| crystal | space group | case | experiment | theory | remark | highest phonon wavenumber at q = 0 (without LO–TO splitting) [cm^-1] |
|---|---|---|---|---|---|---|
| Sc4GeO8 | C2/m, no. 12 | - | - | MACE-MPA-0 (machine-learned potential) | without LO-TO splitting | 666 |
| Zn2TeSe | P-4m2, no. 115 | - | - | GGA-PBE | without LO-TO splitting | 182 |
| NaLiBr2 | P4/mmm, no. 123 | - | - | GGA-PBEsol | without LO-TO splitting | 191 |
| TaWCo6 | P-6m2, no. 187 | - | - | EAM (force field) | without LO-TO splitting | 299 |
| rock-salt SrTe | - | (001) plane strained biaxially by -0.8% | - | MACE-MPA-0 (machine-learned potential) | without LO-TO splitting | 116 |
| Al2SeS | P-6m2, no. 187 | - | - | PET-OMat-S+D3(BJ) (machine-learned potential) | without LO-TO splitting | 471 |
| Pb2SnTiO6 | Pmm2, no. 25 | - | - | SevenNet-0 (machine-learned potential) | without LO-TO splitting | 773 |
| Si2GeSn | Pmm2, no. 25 | (001) plane strained biaxially by +2% | - | PET-MAD-S 1.6 (machine-learned potential) | without LO-TO splitting | 436 |
| hexagonal Ag2O | P-3m1 | +1.5% biaxial strain in the (0001) plane | unstrained Ag2O (Pn-3m): highest zone-centre phonon = 540 cm⁻¹ (powder, 300 K, far-infrared absorption) | LDA | without LO-TO splitting | 344 |
| Al4P2AsSb | P-42m, no. 111 | uniaxial [110] strain of -3.6% | - | r²SCAN | without LO-TO splitting | 416 |
| Be2BiBr | P3m1, no. 156 | - | - | r2SCAN+D4 | without LO-TO splitting | 525 |
| LiAlO2 | P63/mmc | - | - | GGA-PBEsol | without LO-TO splitting | 959 |
| wurtzite CdSe | P6_3mc, no. 186 | - | - | Stillinger-Weber (force field) | without LO-TO splitting | 260 |
| AuTlTe2 | I-4m2, no. 119 | - | - | PBEsol+D4 | without LO-TO splitting | 144 |
| Ge-II | - | - | Ge (diamond, Fd-3m): highest zone-centre phonon = 300.7 cm⁻¹ (single crystal, 298 K, Raman scattering) | GFN1-xTB (tight binding) | without LO-TO splitting | 76 |
| TlGaAs2 | P4/mmm, no. 123 | - | - | PET-OMat-S (machine-learned potential) | without LO-TO splitting | 132 |
| TaW5N6 | P3m1, no. 156 | - | - | MACE-MPA-0 (machine-learned potential) | without LO-TO splitting | 502 |
| Al3SbAs2 | P3m1, no. 156 | strained +2.25% in shear between [11-20] and [1-100] | - | PET-OMat-S (machine-learned potential) | without LO-TO splitting | 355 |
| Ba2BiNbO6 | P4/mmm, no. 123 | - | - | SevenNet-0 (machine-learned potential) | without LO-TO splitting | 661 |
| B2 HfRu | - | (110) plane strained biaxially by -3% | - | PW91 | without LO-TO splitting | 188 |
| YScGaN3 | P3m1, no. 156 | - | - | GGA-PBEsol | without LO-TO splitting | 612 |
| CuAu-ordered InGaSb2 | P-4m2, no. 115 | strained +3.6% in shear between [110] and [001] | - | CHGNet 0.3.0 (machine-learned potential) | without LO-TO splitting | 131 |
| zinc-blende SiGe | F-43m, no. 216 | (001) plane strained biaxially by -0.75% | Si0.5Ge0.5 (diamond-type random alloy, Fd-3m): highest zone-centre phonon = 490 cm⁻¹ (film, 300 K, Raman scattering) | Tersoff (force field) | without LO-TO splitting | 454 |
| In2GaP3 | I-4m2, no. 119 | (110) biaxial strain, ε_∥ = -3%, ε_⊥ = 0 | - | PET-MAD-S 1.6 (machine-learned potential) | without LO-TO splitting | 369 |
| MgPd | Pm-3m, no. 221 | lattice fixed to that of MgAg | - | GGA-PBE | without LO-TO splitting | 180 |
| Mg2HfGeO6 | R3, no. 146 | - | - | MACE-MPA-0 (machine-learned potential) | without LO-TO splitting | 666 |
| La5YO9 | R3, no. 146 | - | - | SevenNet-0 (machine-learned potential) | without LO-TO splitting | 500 |
| NbSe2 | - | 2D form | - | PET-MAD-S 1.6 (machine-learned potential) | without LO-TO splitting | 277 |
| Nb2AsP | Imm2, no. 44 | - | - | SevenNet-0 (machine-learned potential) | without LO-TO splitting | 310 |
| Ge4Se3Te | P4mm, no. 99 | - | - | LDA | without LO-TO splitting | 201 |
| MoSSe | - | 2D form | - | PET-OMAD-S (machine-learned potential) | without LO-TO splitting | 422 |
| SnGeO4 | Cmmm, no. 65 | uniaxial [001] strain of +3% | - | GGA-PBE | without LO-TO splitting | 726 |